Computed values

Formula, Space group, Case, Method, Remark, Result
monoclinic TlBi, "P2₁/m, monoclinic", -, r2SCAN+rVV10, -, atomic volume 31.0 Å³ per atom
tetragonal MgCd₂Zn₂S₅, "I-4m2, tetragonal", -, "a hybrid's calculation of manganese's light (HSE06 ΔSCF on r2SCAN+U's structure, scaled to measurement)", -, photon energy of Mn(II) emission 2.179 eV
tetragonal Ho₂SnTe, "I4₁/amd, tetragonal", -, HSE06, -, atomic volume 29.2 Å³ per atom
monoclinic Y₃CoRh, "P2₁/m, monoclinic", (20-1) surface plane, r²SCAN, perhaps lowered by a distortion, E_surf 1.15 J/m^2
orthorhombic Ni₂SiAs, "Pbca, orthorhombic", Cᵢ, r²SCAN, -, interstitial carbon binding energy -2.75 eV; volume change on inserting one C atom 7.8 Å³; change in total magnetic moment of the cell on adding one C atom 0.00 Bohr magnetons
Mg2Zn2Te3Se, C2, -, HSE06, -, computed E_gap 2.67 eV
La2MoO6, I-42m, -, r²SCAN, -, electron polaron level below the CBM 2.06 eV; self-trapping energy of the electron polaron 0.89 eV
rhombohedral Ca₂Mg₃Al, "R-3m, rhombohedral", -, r2SCAN+rVV10, -, atomic volume 26.0 Å³ per atom
cubic ScMg₂Ag, "Fm-3m, cubic", (100) surface plane, r²SCAN, -, E_surf 0.90 J/m^2
triclinic La₃₆NbW₅O₇₂, "P-1, triclinic", -, GGA-PBEsol, -, mass density 6.67 g/cm3; energy above the convex hull of competing phases 7 meV atom⁻¹; DOS at the Fermi level 0.23 per eV per atom
triclinic Ca₇BeMo₈O₃₂, "P1, triclinic", -, r²SCAN, -, mass density 4.20 g/cm3; energy above the convex hull of competing phases 37 meV atom⁻¹; cohesive energy 5.89 eV per atom
kesterite Ag₂ZnSiSe₄, -, -, HSE06, -, computed E_gap 1.97 eV
monoclinic Sn₁₆Sb(BF₄)₇F₂₈, "Cm, monoclinic", (100) surface plane, r2SCAN+rVV10, perhaps lowered by a distortion, E_surf 0.16 J/m^2
A15 Ti₃Au, -, (110) surface plane, r²SCAN, -, work function Φ 3.93 eV
CrAsO4, I41md, (110) surface, r2SCAN+U, -, E_surf 1.07 J/m^2
orthorhombic Cu₃ScO₆, "Cmmm, orthorhombic", -, r²SCAN, -, maximum on-site magnetic moment 0.92 Bohr magnetons; magnetization 0.00 T; energetic preference for ferromagnetism over the lowest-lying alternative ordering -66 meV per magnetic atom
cubic Sm₃GaC, "Pm-3m, cubic", (100) surface plane, RPBE, -, DFT-RPBE adsorption energy E_ads of N -1.42 eV
tetragonal La₅Cu₄As₄O₄Cl₂, "I4/mmm, tetragonal", -, r²SCAN, -, shear modulus of elasticity 40 GPa; modulus of elasticity 104 GPa
tetragonal BiGaO₄, "I4₁md, tetragonal", spin polarization neglected, r2SCAN+U+rVV10, -, formation energy from the elements -1.46 eV per atom
BiGeTe3, R-3, neutral Te vacancy, r2SCAN+D4, -, total magnetic moment change ΔM upon vacancy formation 0.00 Bohr magnetons
tetragonal MgZnSn₂As₄, "I-4, tetragonal", (101) surface plane, r2SCAN+rVV10, -, E_surf 0.77 J/m^2
cubic MgPtIn, "F-43m, cubic", (111) surface plane, RPBE, "on the Mg side of (111), O next to Mg, H to Pt", RPBE activation energy for H₂O* dissociation 0.46 eV; RPBE transition-state energy for H₂O dissociation -0.07 eV; RPBE energy of H₂O fragments coadsorbed on neighboring sites -0.56 eV
rhombohedral Sr₃Pd₇B₂, "R-3m, rhombohedral", (0001) surface plane, r²SCAN, -, E_surf 0.96 J/m^2
LN-type ZnSnO₃, -, (01-12) surface plane, GGA-PBEsol, may be polar, E_surf 1.42 J/m^2
tetragonal TbAgSe₂, "I4₁md, tetragonal", "(100) surface plane, atoms: as cut, against: GaAs", "HSE06, as a correction to r2SCAN+rVV10", 4f levels left out, ionisation energy calculated with HSE06 4.04 eV; electron affinity χ calculated with HSE06 2.59 eV
Fe3Sb2O4Br4, Cmce, -, r2SCAN+U+rVV10, -, formation energy from the elements -1.22 eV per atom
perovskite TbVO₃, "Pnma, orthorhombic", -, HSE06, 4f levels left out, computed smallest direct gap 2.80 eV; computed band gap including spin-orbit coupling 2.78 eV
Ti4MoCo, P3m1, (11-20) surface, RPBE, -, DFT-RPBE adsorption energy E_ads of O -3.00 eV; DFT-RPBE CO adsorption energy -2.68 eV; ΔE_O* − ΔE_CO* from RPBE -0.32 eV
tetragonal Cu₂BeSiTe₄, "I-42m, tetragonal", neutral v_{Si}, r2SCAN+rVV10, -, total magnetic moment change ΔM upon vacancy formation 0.00 Bohr magnetons
alpha-As₂Se₃, -, Ge_{As}, "the study of a defect (r2SCAN+rVV10, against HSE06's band edges)", -, ΔHf of the defect at EF = E_VBM + Eg/2 in its most favorable growth limit 0.65 eV
hexagonal Pr₇Ni₃, "P6₃mc, hexagonal", Hᵢ, r²SCAN, 4f moments left out, interstitial hydrogen binding energy 0.77 eV; volume change on inserting one H atom 6.5 Å³; change in total magnetic moment of the cell on adding one H atom 0.00 Bohr magnetons
orthorhombic MnSc₂O₄, "Imma, orthorhombic", neutral v_{Sc}, r²SCAN, -, total magnetic moment change ΔM upon vacancy formation 1 Bohr magnetons